{"formula": "C16H6Cl2N4", "sg": "P21/c", "case": "pressurized to 3 GPa", "xc": "HSE06+D3(BJ)", "calculated energy band gap [eV]": 1.98}
{"formula": "Pb3SnMgTe5", "sg": "R3m", "case": "-2% uniaxial strain along [11-20]", "xc": "PBEsol", "energy difference ΔE with respect to the unstrained lattice [meV atom⁻¹]": 2.001, "uniaxial stress (tension positive) [GPa]": -1.014}
{"formula": "Al2TiSr3O9", "sg": "P-3m1", "case": "+1% strain applied along the [0001] axis", "xc": "PBEsol", "V/N [Å³/atom]": 11.3}
{"formula": "Ni5GeSi", "sg": "P4/mmm", "xc": "TM", "V/N [Å³/atom]": 11.4}
{"formula": "In12C2P3N", "sg": "P1", "case": "+2.4% (001) biaxial strain", "xc": "PBEsol", "DOS within ~0.4 eV of EF [states/eV per atom]": 0.276, "energy difference ΔE with respect to the unstrained lattice [meV atom⁻¹]": 6.000, "mean in-plane stress σ∥ (positive = tensile) [GPa]": 1.991}
{"formula": "Ge4Si7C", "sg": "Pm", "xc": "SG4", "DOS within ~0.4 eV of EF [states/eV per atom]": 0.088}
{"formula": "Pd2Ir", "sg": "I4/mmm", "xc": "r2SCAN", "V/N [Å³/atom]": 14.7}
{"formula": "CsPbCO3H", "sg": "P-6m2", "case": "at 3 GPa", "xc": "PBEsol", "calculated energy band gap [eV]": 0.90}
{"formula": "LaCo2As2", "sg": "I4/mmm", "xc": "HSE06", "remark": "doubtful", "V/N [Å³/atom]": 17.0, "experiment": "volume 17.21 Å³/atom (298 K, diffraction)"}
{"formula": "SeO2", "sg": "P42/mbc", "xc": "r2SCAN+D3(BJ)", "calculated smallest direct gap [eV]": 4.221}
{"formula": "AgHg2Sb", "sg": "Amm2", "xc": "PET-MAD-S 1.6 (machine-learned potential)", "remark": "doubtful", "GH [GPa]": 10.22, "VRH-averaged elastic modulus E [GPa]": 28.36, "Poisson's ratio (Hill)": 0.387, "vL (polycrystal) [km/s]": 2.473, "speed of sound (shear waves, polycrystal) [km/s]": 1.063, "elastic-constant Debye temperature TD [K]": 116.5}
{"formula": "La2Zn5In3", "sg": "P-4m2", "xc": "PET-OMat-S (machine-learned potential)", "C44 [GPa]": 19.44, "Poisson's ratio (Hill)": 0.330, "vL (polycrystal) [km/s]": 3.584, "speed of sound (shear waves, polycrystal) [km/s]": 1.806, "elastic-constant Debye temperature TD [K]": 212.8}
{"formula": "HfZr3Se6Te2", "sg": "P3m1", "case": "at 4.5 GPa", "xc": "rev-vdW-DF2", "DOS within ~0.4 eV of EF [states/eV per atom]": 0.260}
{"formula": "Y4Na4Ba", "sg": "I4/mmm", "xc": "PBEsol", "mass density [g cm⁻³]": 3.148, "⟨dNN⟩ [Å]": 3.397, "a [Å]": 10.52, "unit-cell parameter c [Å]": 5.580, "average of the 12 shortest interatomic distances from the Na site [Å]": 3.623}
{"formula": "Al4Rh3Ru", "sg": "P4/mmm", "xc": "HSE06", "E_form [eV atom⁻¹]": -1.30}
{"formula": "AuAlSiO4", "sg": "I-4", "xc": "SevenNet-0+D3(BJ) (machine-learned potential)", "E_form [eV atom⁻¹]": -2.12}
{"formula": "Ga3N2P", "sg": "R32", "xc": "rVV10", "V/N [Å³/atom]": 20.0}
{"formula": "NbW5Mo", "sg": "Fmm2", "case": "+0.75% biaxial strain in the (001) plane", "xc": "r2SCAN", "V/N [Å³/atom]": 16.3}
{"formula": "W2TiTaSi4C8", "sg": "Cm", "xc": "r2SCAN", "V/N [Å³/atom]": 11.8}
{"formula": "HoSb2O4I", "sg": "P4/mmm", "xc": "PBEsol", "V/N [Å³/atom]": 16.8}
{"formula": "LiAlS2", "sg": "R-3m", "xc": "DD-r2SCANH+SOC", "calculated smallest direct gap [eV]": 4.221}
{"formula": "As3N5", "sg": "C2/c", "case": "pressurized to 15 GPa", "xc": "r2SCAN", "conduction-band effective mass [m_0]": 0.31}
{"formula": "RuNiZr2", "sg": "Pmc21", "xc": "r2SCAN", "V/N [Å³/atom]": 17.3}
{"formula": "ZrZnN2", "sg": "I41/amd", "xc": "HSE06", "calculated energy band gap [eV]": 1.73}
{"formula": "Zn3AuSr2", "sg": "Imm2", "xc": "r2SCAN", "V/N [Å³/atom]": 25.0}
{"formula": "VBaS3", "sg": "Pm-3m", "case": "pressurized to 2 GPa", "xc": "PBEsol", "V/N [Å³/atom]": 19.9, "experiment": "VBaS3 (P63/mmc) at ambient pressure: volume 21.97 Å³/atom (diffraction)"}
{"formula": "C16H48Ge4Tl2P2", "sg": "P-1", "xc": "r2SCAN+D3(BJ)", "remark": "doubtful: the cell isn't fully relaxed", "conduction-band effective mass [m_0]": 0.56}
{"formula": "Co5Ge", "sg": "P-3m1", "case": "at 5 GPa", "xc": "PBEsol+DMFT", "largest local d moment surviving at long times in the paramagnet [μ_B]": 1.482, "largest equal-time local magnetic moment of any d shell [μ_B]": 1.821, "quasiparticle mass renormalization": 3.507}
{"formula": "ordered Ba0.5Sr0.25Ca0.25Se0.75S0.25", "sg": "C2/m", "case": "C2/m-type order, 50% pairs of dissimilar atoms", "xc": "r2SCAN", "conduction-band effective mass [m_0]": 0.42}
{"formula": "Ga4Al2AsSb5", "sg": "C2", "case": "+0.5% biaxial strain in the (001) plane", "xc": "HSE06", "maximum distance from Sb to its first-shell neighbors [Å]": 2.676, "εzz (z normal to the (001) plane) [%]": -0.347}
{"formula": "WSSe", "case": "atomically thin sheet", "xc": "LDA", "remark": "doubtful", "electron affinity (EA) [eV]": 4.19}
{"formula": "LaAg3As2", "sg": "P-3m1", "xc": "PBEsol", "remark": "without LO-TO splitting", "ω_max(Γ) [cm^-1]": 172}